Simulation summary

## InGa₅Te₃Se₃ (space group Cm), [010] axis strained uniaxially by +1%
HSE06+D3(BJ) results
cell volume per atom: 27 Å³/atom

## TiSi₂C₃ (space group P3m1), at a pressure of 10 GPa
MACE-MPA-0 (machine-learned potential) results
cell volume per atom: 11 Å³/atom

## ordered NiSe₀.₂₅Te₀.₇₅ (space group R3m)
HSE06 results
cell volume per atom: 21 Å³/atom

## Fe₃Se (space group Cmcm)
PBEsol results
cell volume per atom: 12 Å³/atom

## NbVN2 (space group P3m1)
rVV10 results
cell volume per atom: 12 Å³/atom

## CsZnTlH₄ (space group I4mm)
PBEsol results
cell volume per atom: 16 Å³/atom

## Li2O (space group Fm-3m)
r²SCAN+D3(BJ) results
cell volume per atom: 8 Å³/atom
measured: volume 8.22 Å³/atom (diffraction)

## KMgSb (space group P63/mmc)
r2SCAN results
cell volume per atom: 35 Å³/atom
measured: KMgSb (P4/nmm): volume 31.65 Å³/atom (diffraction)

## Ta₂W₃Ti₂ (space group R3̄m)
r²SCAN+SOC results
cell volume per atom: 16 Å³/atom

## MoNi (space group P4/mmm)
HSE06 results
cell volume per atom: 13 Å³/atom

## kesterite Ag₂ZnSnS₄, at a pressure of 4 GPa
PBEsol results
cell volume per atom: 21 Å³/atom

## TaRhCo (space group P6₃/mmc), (0001) biaxial strain, ε = +1.5%
rSCAN results
cell volume per atom: 14 Å³/atom

## Ga3BP4 (space group R3m), -2% uniaxial strain along [0001]
rVV10 results
cell volume per atom: 19 Å³/atom

## ordered TiSi₀.₅Ge₀.₅ (space group Pmmm)
HSE06 results
cell volume per atom: 15 Å³/atom

## Si4GeSn3 (space group Cmm2)
r2SCAN results
cell volume per atom: 26 Å³/atom

## MgSb₂O₆ (space group P3̄1m)
MS-PBEl results
cell volume per atom: 12 Å³/atom
measured: MgSb2O6 (P42/mnm): volume 10.97 Å³/atom (diffraction)

## GaAl₃N₃P (space group Amm2), at a pressure of 1.5 GPa
HSE12s results
cell volume per atom: 12 Å³/atom

## InGa₃TeSe₃ (space group Cm)
PET-OMat-S+D3(BJ) (machine-learned potential) results
cell volume per atom: 27 Å³/atom

## zinc-blende CdTe (space group F-43m), +4.5% uniaxial strain along [110]
PBEsol results
cell volume per atom: 35 Å³/atom
measured: unstrained CdTe (F-43m): volume 34.01 Å³/atom (diffraction)

## In₃BN₄ (space group P4̄3m)
LDA results
cell volume per atom: 12 Å³/atom

## A15 V₃Ir
r²SCAN+SOC results
cell volume per atom: 13 Å³/atom
measured: volume 13.70 Å³/atom (diffraction)

## Zr₂O (space group P3̄m1)
MACE-MPA-0 (machine-learned potential) results
cell volume per atom: 16 Å³/atom

## BaSrMg4As4 (space group C2/m)
WC results
cell volume per atom: 26 Å³/atom

## TaNb3Au2 (space group Amm2)
r2SCAN results
cell volume per atom: 18 Å³/atom

## ZrPtZnIn (space group F4̄3m)
SevenNet-l3i5 (machine-learned potential) results
cell volume per atom: 18 Å³/atom

## MgCd₃SeTe₃ (space group Pmm2), [010] axis strained uniaxially by +2%
optPBE-vdW results
cell volume per atom: 34 Å³/atom

## Au₃Sn₆BiSb₂ (space group C2/m), [001] axis strained uniaxially by +1.5%
r2SCAN results
cell volume per atom: 26 Å³/atom

## AgAuICl (space group Cm)
WC results
cell volume per atom: 33 Å³/atom

## CoB (space group Pnma)
MACE-MPA-0 (machine-learned potential) results
cell volume per atom: 8 Å³/atom
measured: volume 7.86 Å³/atom (diffraction)

## LaAgOSe (space group P4/nmm), [001] axis strained uniaxially by -1%
r2SCAN results
cell volume per atom: 20 Å³/atom

## MgHg₂ZnSe₄ (space group R3m), [0001] axis strained uniaxially by +1.6%
HISS+SOC results
cell volume per atom: 27 Å³/atom

## TaNb₂AsBi₂ (space group Imm2)
PBEsol results
cell volume per atom: 21 Å³/atom